At the PET-OMAD-S (machine-learned potential) level, Na4BrF3 [Pm-3m] shows an atomic volume of 17.2 Å³/atom. Experimentally, PbS (Fm-3m) has a volume of 26.15 Å³/atom (diffraction). At the LAK level, galena (PbS) [Fm-3m] shows an atomic volume of 28.4 Å³/atom.